Task: estimate the revTPSS result for C15 RbBi2 (+2% biaxial strain in the (001) plane) (remark: doubtful: the k-mesh, or the interpolation on it, may be too coarse).
Answer: DOS near E_F (about ±0.2 eV) 0.647 states/eV per atom

Q: What does r²SCAN give for ScTaO4 (space group Cmmm)?
A: The atomic volume is 11.9 Å³ per atom.

Q: What does MACE-MPA-0 (machine-learned potential) give for CuScO2 (space group P4/mmm)?
A: The atomic volume is 10.6 Å³ per atom.
Measurements on CuScO2 (P63/mmc) find a volume of 12.79 Å³/atom (300 K, diffraction).

Task: estimate the HSE06 result for FeTe (space group #67).
Answer: net magnetization 0.00 μ_B/atom

Q: What does HSE06 give for an isolated sheet of MnBi2Se2Te2?
A: The ionization potential is 5.80 eV.

Task: estimate the GGA-PBE result for Sn3Ge4Se7 (space group #12).
Answer: theoretical band gap E_g 0.00 eV

Task: estimate the GGA-PBEsol result for TaMo2CN2 (space group Cm) (+0.8% biaxial strain in the (100) plane).
Answer: a 7.554 Å, b 2.922 Å, c 5.785 Å, D_calc 11.00 g cm⁻³, average nearest-neighbor distance ⟨d_NN⟩ 2.183 Å and shortest C nearest-neighbour distance 2.181 Å

Task: estimate the GGA-PBEsol result for TaNbTe8 (space group P422).
Answer: a 6.505 Å, c 6.781 Å, D_calc 7.492 g cm⁻³ and average nearest-neighbor distance ⟨d_NN⟩ 2.865 Å

Task: estimate the r²SCAN result for Hf3ZrN4 (space group #12) (-1.5% uniaxial strain along [010]).
Answer: DOS near E_F (about ±0.2 eV) 0.293 states/eV per atom, total energy per atom referenced to zero strain 3.236 meV/atom and uniaxial tensile stress (negative in compression) -5.718 GPa

Task: estimate the PET-OMat-S (machine-learned potential) result for Be3MnAu3Hg (space group #146) (-1.5% biaxial strain in the (0001) plane).
Answer: atomic volume 14.4 Å³ per atom

Task: estimate the GLLB-SC result for Ge2Sb2S2Te3 (space group #8) (at 2 GPa).
Answer: theoretical band gap E_g 0.32 eV

Task: estimate the r2SCAN+D3(BJ) result for TaWS2Se2 (space group #156) (+1.2% biaxial strain in the (0001) plane).
Answer: DOS near E_F (about ±0.2 eV) 0.407 states/eV per atom, total energy per atom referenced to zero strain 4.464 meV/atom and mean biaxial stress (tension positive) 2.993 GPa

Q: What does rSCAN give for K2WBr3I3 (space group R3m)?
A: The DOS near E_F (about ±0.2 eV) is 1.039 states/eV per atom.

Q: What does GGA-PBE give for a sheet of CuGaBr4 (remark: doubtful)?
A: The m_h* (harmonic average over directions) is 1.839 m₀.

Task: estimate the mBJ result for Sr2ZrTiO6 (space group Fm-3m) (+3% uniaxial strain along [111]).
Answer: theoretical lowest direct band-gap energy E_dir 3.357 eV

Task: estimate the HSE06@PBE result for Sr2NF (space group R-3m).
Answer: theoretical band gap E_g 2.46 eV

Q: What does SevenNet-l3i5 (machine-learned potential) give for Mg5S2Se2Te (space group #44)?
A: The G_H is 17.59 GPa, the Hill Young's modulus E_H is 46.65 GPa, the Poisson's ratio (Hill) is 0.326, the polycrystalline P-wave velocity is 4.811 km s⁻¹, the transverse acoustic velocity v_T in polycrystalline form is 2.442 km s⁻¹ and the elastic-constant Debye temperature T_D is 273.2 K.

Task: estimate the LDA result for ZnSiN2 (space group #187) (at 6 GPa).
Answer: DOS near E_F (about ±0.2 eV) 0.357 states/eV per atom and Fermi velocity averaged over the Fermi surface 3.926 10⁵ m/s

Task: estimate the GGA-PBE result for Ni2GeSi (space group #31).
Answer: atomic volume 13.0 Å³ per atom

Q: What does LAK give for a sheet of CdCl2?
A: The electron affinity (EA) is 3.83 eV.

Q: What does GGA-PBE give for PtNiAl2 (space group #31) (-4.5% uniaxial strain along [010], other dimensions held)?
A: The theoretical band gap E_g is 0.00 eV.

Task: estimate the HSE06 result for In2PAs (space group #115).
Answer: theoretical lowest direct band-gap energy E_dir 0.427 eV

Q: What does MACE-MPA-0+D3(BJ) (machine-learned potential) give for Y2ZrO5 (space group #15) (+1.5% biaxial strain in the (001) plane)?
A: The atomic volume is 14.7 Å³ per atom.

Q: What does r²SCAN give for Nb2CSb (space group P63/mmc) (on the lattice of Nb2CAs)?
A: The theoretical band gap E_g is 0.00 eV.

Task: estimate the GGA-PBEsol result for an isolated sheet of BiInBr6 (+4.8% biaxial strain in its plane).
Answer: frequency of the lowest Γ-point optical mode (negative values denote imaginary frequencies) 29.18 1/cm

Q: What does rSCAN give for ZrSiC2 (space group #156)?
A: The theoretical band gap E_g is 1.40 eV.

Task: estimate the PBEsol+D3(BJ) result for MgGeN2 (space group #160).
Answer: atomic volume 12.0 Å³ per atom

Task: estimate the GGA-PBE result for tetragonal Ruddlesden-Popper Sr3Hf2O7 (space group #139) (at 5 GPa).
Answer: relative change in volume ΔV/V_0 -3.353 %

Task: estimate the AM05 result for ZrTiH2 (space group Pmmm) (+2% uniaxial strain along [010]).
Answer: atomic volume 11.3 Å³ per atom

Task: estimate the GGA-PBE result for Ba2CoS2Br2 (space group #139) (no spin) (remark: doubtful).
Answer: DOS near E_F (about ±0.4 eV) 0.828 states/eV per atom

Q: What does HSE06 give for ZrSSe (space group #156) (+2.4% uniaxial strain along [11-20])?
A: The theoretical band gap E_g is 1.12 eV.
When unstrained ZrSSe (alloy, P-3m1) is measured, the band gap is 1.32 eV (optical absorption).

Task: estimate the GGA-PBE result for Pb2ZrSnO6 (space group #25).
Answer: atomic volume 14.5 Å³ per atom